Computed values

Task: estimate the DFT-PBEsol result for orthorhombic Ag2GaAlO4 [Pmma, no. 51].
Answer: calculated energy gap 1.1 eV

Task: estimate the evGW@r2SCAN result for Rb2Be2BrCl5 [Cm].
Answer: calculated energy gap 8.5 eV

Task: estimate the HISS result for hexagonal Ba3SrGa4Si4 [P-6m2, no. 187].
Answer: calculated energy gap 0.0 eV

Task: estimate the evGW@r2SCAN result for gamma-gallium selenide [R3m, no. 160] (+3% shear, axes [11-20] and [1-100]).
Answer: calculated energy gap 2.3 eV
Experimentally, unstrained GaSe (R3m) has a band gap of 2.1 eV (Photoluminescence).

Q: What does DFT-HSE06 give for tetragonal CsRbCd2P2 [P4mm, no. 99] ((001) in-plane biaxial strain of +1.6%)?
A: The calculated energy gap is 1.1 eV.

Q: What does SOGGA give for Sr2MnSnO6 [I4/m] (on the lattice of Sr2TiSnO6)?
A: The calculated energy gap is 0.6 eV.

Q: What does HSE06+D3(BJ) give for tetragonal indium monoselenide [I4/mmm, no. 139] (remark: doubtful)?
A: The calculated energy gap is 0.2 eV.
In the lab, InSe (phase not stated) shows a band gap of 1.27 eV (single crystal, n-type, long-wavelength photoresponse cut-off, photocurrent spectrum cut-off).

Task: estimate the DFT-HSE06 result for tetragonal Mo2CuRh [P4/mmm, no. 123].
Answer: calculated energy gap 0.0 eV

Q: What does vdW-DF2 give for trigonal MgBe2As2 [P-3m1, no. 164]?
A: The calculated energy gap is 0.5 eV.

Q: What does DFT-HSE06 give for Ag2Sn [Cmcm]?
A: The calculated energy gap is 0.0 eV.

Q: What does DFT-HSE06 give for cubic CuAgZnIn [F-43m, no. 216]?
A: The calculated energy gap is 0.0 eV.

Q: What does MVS give for InGa3Al4As8 [R3m] (on the lattice of InGa3Al4P8)?
A: The calculated energy gap is 1.5 eV.